* β-PbO: HSE06+D3 volume 20.1 Å³/atom; vs measured: volume 19.22 Å³/atom (diffraction)